{"formula": "(010) VGeSn surface", "sg": "#43", "case": "9.0 Å thin film", "xc": "GGA-PBEsol", "density of states within about 0.2 eV of the Fermi energy [states/eV per atom]": 0.947, "spin polarisation in the vicinity of the Fermi level [%]": 15.79, "largest atomic spin magnetic moment [Bohr magnetons]": 1.585}
{"formula": "(100) TiMo surface", "sg": "#65", "case": "4.7 Å thin film", "xc": "GGA-PBEsol", "mean distance to the closest neighbouring atom [Å]": 2.550, "distance between the top and bottom atomic planes of the slab [Å]": 2.976, "shortest interatomic distance [Å]": 2.506}
{"formula": "SnGeSi2O8", "sg": "C2", "xc": "GGA-PBEsol", "length of lattice vector a [Å]": 7.136, "b lattice parameter [Å]": 7.121, "c [Å]": 7.248}
{"formula": "CaCu2O3", "sg": "#59", "xc": "GGA-PBE", "density of states within about 0.4 eV of the Fermi energy [states/eV per atom]": 0.296}
{"formula": "(010) PtPdCu2 surface", "sg": "#12", "case": "4.1 Å thin film", "xc": "SevenNet-l3i5 (machine-learned potential)", "specific surface energy [J/m^2]": 1.80}
{"formula": "CoCu", "sg": "#187", "xc": "GGA-PBE", "density of states within about 0.2 eV of the Fermi energy [states/eV per atom]": 0.981, "average Fermi velocity [10⁵ m/s]": 3.257, "spin polarisation in the vicinity of the Fermi level [%]": -65.09, "largest atomic spin magnetic moment [Bohr magnetons]": 1.609}
{"formula": "CuAu-I ordered InGaAs2", "sg": "P-4m2", "case": "neutral Ga interstitial, 32-atom cell, from the pure elements", "xc": "GGA-PBEsol", "energy of formation [eV]": 2.10}
{"formula": "ScZrGa2Ge2", "sg": "#38", "xc": "GGA-PBEsol", "density of states within about 0.2 eV of the Fermi energy [states/eV per atom]": 0.377}
{"formula": "(111) L12 AuCu3 surface", "sg": "#221", "case": "12.9 Å thin film", "xc": "GGA-PBEsol", "density of states within about 0.2 eV of the Fermi energy [states/eV per atom]": 0.275}
{"formula": "(100) SnPb2Se2Te surface", "sg": "#71", "case": "8.7 Å thin film", "xc": "WC", "EA [eV]": 3.78}
{"formula": "MoTe4Br", "sg": "#2", "case": "2D form, 2-layer-thick film", "xc": "r2SCAN+rVV10", "energy of cleavage [J/m^2]": 0.32}
{"formula": "ordered PtSe1.5Te0.5", "sg": "#156", "xc": "r2SCAN+D3(BJ)", "length of lattice vector a [Å]": 3.822, "c [Å]": 10.24}
{"formula": "GeYSbTe4", "case": "As substituting for Te (next to 3 Ge and 3 Sb) in a sheet, 1 in 16", "xc": "DFT-LDA", "remark": "doubtful", "work function φ [eV]": 6.13}
{"formula": "(0001) hexagonal Y2O3 surface", "sg": "#164", "case": "5.9 Å thin film", "xc": "GGA-PBE", "mean distance to the closest neighbouring atom [Å]": 2.284, "distance between the top and bottom atomic planes of the slab [Å]": 4.244, "shortest interatomic distance [Å]": 2.210}
{"formula": "B3N2P", "sg": "#156", "case": "carbon at the nitrogen position (site 2 of 2), sublattice concentration 1/8", "xc": "GGA-PBEsol", "density of states within about 0.4 eV of the Fermi energy [states/eV per atom]": 0.043}
{"formula": "ScSbSe2Te", "sg": "#160", "case": "2D form, 3-layer-thick film", "xc": "vdW-DF-cx", "remark": "doubtful", "work function φ [eV]": 3.83}
{"formula": "Hf3Sn3O2", "sg": "#189", "xc": "GGA-PBEsol", "theoretical density [g/cm³]": 9.904, "mean distance to the closest neighbouring atom [Å]": 2.411, "length of lattice vector a [Å]": 6.355, "c [Å]": 4.427, "mean separation ⟨d⟩ between tin and its 2 closest neighbors [Å]": 3.046}
{"formula": "(110) elpasolite Cs2KScCl6 surface", "sg": "#225", "case": "11.7 Å thin film", "xc": "DFT-LDA", "ionization potential (IP) [eV]": 6.72}
{"formula": "GaAlO3", "sg": "R-3", "case": "(11-20) surface, 9.9 Å film", "xc": "HSE06@PBE", "ionization potential (IP) [eV]": 8.41}
{"formula": "SrAl4", "sg": "#139", "xc": "GGA-PBEsol", "length of lattice vector a [Å]": 4.417, "c [Å]": 11.20, "measured": "a = 4.46 Å (BaAl4 type (D1_3), X-ray diffraction)"}
{"formula": "ordered HgSe0.5S0.5", "sg": "#115", "xc": "HSE06 hybrid DFT", "remark": "doubtful: it includes the strain energy of another functional's geometry", "mixing energy relative to HgS and HgSe in the F-43m structure [meV atom⁻¹]": 9.254}
{"formula": "CuAg3I4", "sg": "#215", "xc": "r2SCAN meta-GGA", "remark": "doubtful: it includes the strain energy of another functional's geometry", "mixing energy relative to CuI and AgI in the F-43m structure [meV atom⁻¹]": 4.903}
{"formula": "Hg9Zn9P2S16", "sg": "Cm", "case": "far pair", "xc": "CHGNet 0.3.0+D3(BJ) (machine-learned potential)", "binding energy E_b of the defect pair (negative for attraction) [eV]": 0.102}
{"formula": "ordered In0.5Ga0.5N", "sg": "#160", "case": "oxygen at the nitrogen position (next to 4 Ga), 6.25% O doping", "xc": "LAK", "calculated maximum bandgap in the neighbourhood of the Fermi energy [eV]": 0.348, "calculated E_gap (HOMO-LUMO) [eV]": 0.000, "measured": "In0.5Ga0.5N (alloy, wurtzite, P63mc): band gap = 1.75 eV (film, 295 K, optical absorption)"}
{"formula": "BiBr3", "sg": "#12", "xc": "HSE06@PBE", "calculated maximum bandgap in the neighbourhood of the Fermi energy [eV]": 3.533, "calculated E_gap (HOMO-LUMO) [eV]": 3.533}
{"formula": "(010) WTiO4 surface", "sg": "#65", "case": "6.9 Å thin film", "xc": "GGA-PBEsol", "density of states within about 0.2 eV of the Fermi energy [states/eV per atom]": 0.725}
{"formula": "WSiC2", "sg": "R3m", "case": "In substituting for Si, 1 in 7", "xc": "DFT-LDA", "density of states within about 0.4 eV of the Fermi energy [states/eV per atom]": 0.401}
{"formula": "Ta4NbWCN5", "sg": "#6", "xc": "WC", "density of states within about 0.4 eV of the Fermi energy [states/eV per atom]": 0.148}
{"formula": "(100) rutile IrO2 surface", "case": "6.8 Å thin film", "xc": "SevenNet-l3i5 (machine-learned potential)", "specific surface energy [J/m^2]": 1.76}
{"formula": "CoNiSi4", "sg": "#123", "case": "neutral vacancy on the silicon sublattice, 24-atom host supercell", "xc": "GGA-PBEsol", "density of states within about 0.4 eV of the Fermi energy [states/eV per atom]": 0.310}
{"formula": "Sc4AlGa3O12", "sg": "R3", "xc": "SevenNet-l3i5 (machine-learned potential)", "K_0 [GPa]": 185}
{"formula": "ordered AlP0.5As0.5", "sg": "#8", "case": "tellurium at the arsenic position (site 2 of 2), sublattice concentration 1/12", "xc": "GGA-PBE", "length of lattice vector a [Å]": 13.19, "b lattice parameter [Å]": 3.981, "c [Å]": 6.899, "mean distance between the dopant and its 4 nearest neighbours [Å]": 2.701, "change in average atomic volume [%]": 0.703}